{"formula": "N2 Si1 Zn1", "sg": "P3m1", "xc": "PBEsol", "formation energy [eV/atom]": -0.84}
{"formula": "Al1 Ga1 In2 O6", "sg": "P6̄m2", "case": "biaxially strained by -4.5% in the (0001) plane, cell otherwise fixed", "xc": "MACE-MPA-0 (machine-learned potential)", "energy relative to the unstrained cell [meV/atom]": 65.89, "mean in-plane stress, positive in tension [GPa]": -22.68}
{"formula": "Al1 Cr2 O4", "sg": "I4₁/amd", "xc": "PET-OMat-S (machine-learned potential)", "remark": "doubtful", "volume [Å³/atom]": 10.5}
{"formula": "Fe6 In4 Si2 Tb1", "sg": "P6/mmm", "xc": "PBE", "lattice constant a [Å]": 5.178, "lattice constant c [Å]": 8.753}
{"formula": "TlSbSn2O6", "sg": "Amm2", "xc": "PBEsol", "density [g/cm³]": 7.936, "mean distance to the nearest neighbour [Å]": 2.102, "lattice constant a [Å]": 8.122, "lattice constant b [Å]": 5.762, "lattice constant c [Å]": 5.898, "mean distance from the Sn site to its 4 nearest neighbours [Å]": 2.043}
{"formula": "IrCoNiSi6", "sg": "I4mm", "xc": "PBE", "volume [Å³/atom]": 14.0}
{"formula": "Hg1 Mg1 Se1 Te1", "sg": "P3m1", "xc": "PBEsol", "lowest optical phonon at the zone centre (negative if imaginary) [cm⁻¹]": 25.84}
{"formula": "Al1 Cu2 O4 Sc1", "sg": "C2/m", "xc": "SevenNet-l3i5 (machine-learned potential)", "remark": "without LO-TO splitting", "highest zone-center phonon frequency [cm-1]": 696}
{"formula": "In3GaNAs3", "sg": "Pmm2", "xc": "r²SCAN", "formation energy [eV/atom]": -0.18}
{"formula": "Co1 Mn2 O3", "sg": "P3̄m1", "xc": "HSE06", "net magnetic moment [μB/atom]": 0.00}
{"formula": "C1 Si3", "sg": "Cmcm", "xc": "LDA", "density of states within about 0.2 eV of the Fermi level [states/eV per atom]": 0.119}
{"formula": "O2 Si1", "sg": "P6₂22", "case": "under biaxial strain of +3% in the (112̄0) plane", "xc": "LDA", "strain normal to the (11-20) plane [%]": -3.162}
{"formula": "Cd3 S8 Zn5", "sg": "P3m1", "case": "+1% uniaxial deformation along [11̄00]", "xc": "r²SCAN", "lattice constant a [Å]": 3.944, "lattice constant c [Å]": 26.01, "density [g/cm³]": 4.394, "mean distance to the nearest neighbour [Å]": 2.387, "shortest distance from Zn to its first shell of neighbours [Å]": 2.324, "longest distance from Zn to its first shell of neighbours [Å]": 2.391}
{"formula": "As1 F6 Li1", "sg": "R3̄", "xc": "PBEsol", "remark": "doubtful", "volume [Å³/atom]": 12.3}
{"formula": "Cd1 Se5 Zn4", "sg": "I4̄m2", "xc": "HSE06", "calculated smallest direct gap [eV]": 2.015, "observed": "Cd0.2Zn0.8Se (alloy, zincblende, F-43m): band gap 2.37 eV (film, 300 K, spectroscopic ellipsometry)"}
{"formula": "Hf1 O4 Zr1", "sg": "Pc", "xc": "r²SCAN", "lattice constant a [Å]": 5.134, "lattice constant b [Å]": 5.204, "lattice constant c [Å]": 5.312, "density [g/cm³]": 7.916, "mean distance to the nearest neighbour [Å]": 2.081, "β of the conventional cell [°]": 99.42}
{"formula": "Mo3WS8", "sg": "Imm2", "case": "+1.5% biaxial strain in the (010) plane, other dimensions held", "xc": "PBE+D3(BJ)", "remark": "doubtful", "mean electron effective mass [m_e]": 0.64}
{"formula": "O6 Re1 W1", "case": "isolated sheet", "xc": "PBEsol", "lattice constant a [Å]": 3.723, "lattice constant b [Å]": 3.751, "height between the outermost atoms [Å]": 6.242, "longest distance from O to its first shell of neighbours [Å]": 1.960}
{"formula": "Ga1 N2 Sc1", "sg": "P4/mmm", "case": "-0.8% uniaxial deformation along [100]", "xc": "LDA", "energy relative to the unstrained cell [meV/atom]": 0.813, "uniaxial stress, positive in tension [GPa]": -3.199}
{"formula": "Al1 As5 Ga6 P2", "sg": "R3m", "case": "-2% uniaxial deformation along [0001]", "xc": "PBEsol", "calculated smallest direct gap [eV]": 0.727}
{"formula": "chalcopyrite CuGaSe₂", "sg": "I4̄2d", "case": "biaxially strained by +3% in the (001) plane, cell otherwise fixed", "xc": "PBE", "energy relative to the unstrained cell [meV/atom]": 15.50, "mean in-plane stress, positive in tension [GPa]": 3.424}
{"formula": "Co1 Ru2 W1", "sg": "P4/mmm", "xc": "r²SCAN", "elastic constant C13 [GPa]": 253.7, "elastic constant C33 [GPa]": 454.7, "elastic constant C44 [GPa]": 225.3, "Poisson's ratio (Hill average)": 0.272, "longitudinal speed of sound in a polycrystal [km/s]": 6.229, "transverse speed of sound in a polycrystal [km/s]": 3.486}
{"formula": "N2 Si1 Zr1", "sg": "Pmmn", "xc": "PBE", "density [g/cm³]": 6.064, "mean distance to the nearest neighbour [Å]": 1.977, "lattice constant a [Å]": 2.793, "lattice constant b [Å]": 4.482, "lattice constant c [Å]": 6.446, "mean distance from the Si site to its 6 nearest neighbours [Å]": 2.000}
{"formula": "Ag1 Cr3 Na1 O7", "sg": "Fmmm", "xc": "PBE+U", "largest spin moment on one atom [μB]": 2.620}
{"formula": "BeCo2O3", "sg": "Imm2", "case": "-2% biaxial strain in the (001) plane", "xc": "SevenNet-l3i5 (machine-learned potential)", "energy relative to the unstrained cell [meV/atom]": 2.355, "mean in-plane stress, positive in tension [GPa]": -1.843}
{"formula": "B8 Mo1 W3", "sg": "P3m1", "case": "sheared by +2.25% between the [112̄0] and [11̄00] axes", "xc": "PET-OMat-S (machine-learned potential)", "energy relative to the unstrained cell [meV/atom]": 3.247, "shear stress [GPa]": 5.011}
{"formula": "C2 Si1 Sn1", "sg": "P3m1", "case": "under biaxial strain of -1.5% in the (0001) plane", "xc": "PBEsol", "volume [Å³/atom]": 12.7}
{"formula": "Pt1 Te2", "case": "isolated sheet, uniaxial strain of +2.25% parallel to the shortest primitive vector", "xc": "PBE0@PBE", "ionization energy [eV]": 5.33}
{"formula": "Al1 As5 Ga4", "sg": "Cm", "xc": "GFN1-xTB (tight binding)", "volume [Å³/atom]": 23.5}
{"formula": "In9 La2 Sc1", "sg": "P3̄m1", "case": "under biaxial strain of +1% in the (0001) plane", "xc": "PBEsol", "volume [Å³/atom]": 25.1}
{"formula": "Ga1 In2 P3", "sg": "P3m1", "case": "under biaxial strain of +1.5% in the (0001) plane", "xc": "GW (G0W0@PBE)", "calculated smallest direct gap [eV]": 1.067}
{"formula": "Hf1 Sn1 Te4", "sg": "I4̄", "case": "biaxially strained by +2.4% in the (001) plane, cell otherwise fixed", "xc": "PBE0@PBE", "calculated band gap [eV]": 1.62}